Calculated properties

According to DFT-HSE06, SrFeOSe [P6<sub>3</sub>mc] has a calculated E<sub>gap</sub> of 2.38 eV. According to DFT-r2SCAN, monoclinic AgSiF6 [P2_1, No. 4] has a calculated lowest direct bandgap of 1.13 eV. According to DFT-PBE, Mn<sub>3</sub>Pt<sub>4</sub> [I4/mmm] has a volumetric mass density of 15.22 g/cc, a decomposition energy ΔE<sub>d</sub> (compound minus competing phases) of 12 meV atom⁻¹, an E<sub>coh</sub> of 5.26 eV per atom and a density of states at the Fermi level of 0.46 per eV per atom. According to two-component LDA, unrelaxed, Na<sub>2</sub>BeGeO<sub>4</sub> [I-4] (vacancy: Na1) has a positron lifetime with Na1 missing of 229 ps. At the DFT-HSE06 level, Tl2Mg3(CN2)4 [C2/m] shows a calculated lowest direct bandgap of 2.42 eV. According to DFT-r2SCAN, Re<sub>2</sub>CoRu [Pmm2] has an atomic volume of 13.3 Å3/atom. At the DFT-HSE06 level, CaCO<sub>2</sub>(SO<sub>4</sub>) [C2/c] shows a calculated lowest direct bandgap of 7.17 eV. At the r2SCAN+rVV10 level, PdS<sub>2</sub>Br<sub>6</sub> [P-1] shows a mass fraction released as Br in the first step of 12.3 %. At the r2SCAN+U level, Na2CdO2 [C2/c] shows an atomic volume of 14.9 Å3/atom. According to DFT-r2SCAN, Pd<sub>2</sub>CoGa [I4/mmm] has a net magnetic moment μ of 0.53 μB per atom. At the DFT-r2SCAN level, LiYbAs [P-62m] (treated as non-magnetic) shows an atomic volume of 20.1 Å3/atom. At the r2SCAN+rVV10 level, Mn<sub>3</sub>(NH<sub>3</sub>)S<sub>3</sub> [P2<sub>1</sub>/m] shows a net magnetic moment μ of 0.00 μB per atom. At the DFT-r2SCAN level, LuCd<sub>2</sub>F<sub>7</sub> [Aem2] shows a volumetric mass density of 7.17 g/cc, a decomposition energy ΔE<sub>d</sub> (compound minus competing phases) of 31 meV atom⁻¹ and an E<sub>coh</sub> of 4.49 eV per atom. According to DFT (LDA), LuOs2 [P63/mmc] has an atomic volume of 16.7 Å3/atom. At the DFT-PBE level, Ta<sub>12</sub>O<sub>7</sub> [Cmmm] (treated as non-magnetic) shows a volumetric mass density of 14.19 g/cc, an E<sub>coh</sub> of 7.68 eV per atom and a density of states at the Fermi level of 0.49 per eV per atom. According to DFT-HSE06, plumbous fluoride [P-62m] has a net magnetic moment μ of 0.00 μB per atom. At the DFT-HSE06 level, RbHfF<sub>5</sub> [P4/mmm] shows a calculated E<sub>gap</sub> of 8.54 eV. At the DFT-HSE06 level, Be<sub>4</sub>PO<sub>2</sub>N<sub>3</sub> [Cmc2<sub>1</sub>] shows a calculated lowest direct bandgap of 7.37 eV. According to DFT-r2SCAN, LaCo<sub>4</sub>B<sub>4</sub> [P4<sub>2</sub>/n] (treated as non-magnetic) has a ΔH<sub>f</sub> of -0.36 eV per atom. According to r2SCAN+rVV10, InThSe<sub>3</sub> [P-3m1] has a volumetric mass density of 6.07 g/cc, a decomposition energy ΔE<sub>d</sub> (compound minus competing phases) of 108 meV atom⁻¹ and an E<sub>coh</sub> of 4.80 eV per atom. At the DFT-PBE level, NiBe<sub>2</sub> [Fddd] shows a ΔH<sub>f</sub> of -0.34 eV per atom. According to DFT-HSE06, SrAuO<sub>2</sub>I [Cmcm] has a ΔH<sub>f</sub> of -1.25 eV per atom. At the r2SCAN+U+rVV10 level, Mn2CrBrCl5 [P1] (remark: the magnetic order is undecided) shows a net magnetic moment μ of 0.00 μB per atom. According to DFT-r2SCAN, LiMg<sub>2</sub>Sn [Fm-3m] has an atomic volume of 21.4 Å3/atom. At the DFT-r2SCAN level, Ba<sub>2</sub>Cu<sub>3</sub>O<sub>4</sub>Cl<sub>2</sub> [I4/mmm] shows a volumetric mass density of 4.66 g/cc and an E<sub>coh</sub> of 4.48 eV per atom. According to DFT-HSE06, KLuSe2 [R-3m] has a calculated lowest direct bandgap of 3.85 eV. According to r2SCAN+rVV10, Tl<sub>3</sub>(NO<sub>3</sub>)Br<sub>2</sub> [Amm2] has a volumetric mass density of 6.98 g/cc, a decomposition energy ΔE<sub>d</sub> (compound minus competing phases) of 22 meV atom⁻¹ and an E<sub>coh</sub> of 3.35 eV per atom. At the r2SCAN+D4 level, LiCuGe<sub>3</sub>Te<sub>4</sub> [P3m1] shows a net magnetic moment μ of 0.00 μB per atom. According to r2SCAN+rVV10, cotunnite (plumbous chloride) [Pnma] has a volumetric mass density of 5.97 g/cc, a decomposition energy ΔE<sub>d</sub> (compound minus competing phases) of -754 meV atom⁻¹ and an E<sub>coh</sub> of 3.37 eV per atom. Experimentally, PbCl2 (Pnma) has a density of 5.91 g/cm³ (cotunnite) and a cohesive energy of 191.2 kcal/mol (experimental atomization energy per formula unit). According to PET-MAD corrected by r2SCAN, by heating in classical dynamics, CsWSbO<sub>6</sub> [Ima2] (temperature: 1200) has a first structural phase transition temperature (change in average-structure symmetry, MD with a DFT-corrected MLIP) of 562 K. According to an optimally tuned hybrid with spin-orbit coupling, Cs<sub>2</sub>SrI<sub>2</sub>Cl<sub>2</sub> [I4/mmm] has a calculated E<sub>gap</sub> of 6.87 eV. According to DFT-HSE06, boron arsenate [C222<sub>1</sub>] has an atomic volume of 11.3 Å3/atom. Experimentally, BAsO4 (P3121) has a volume of 10.25 Å³/atom (diffraction).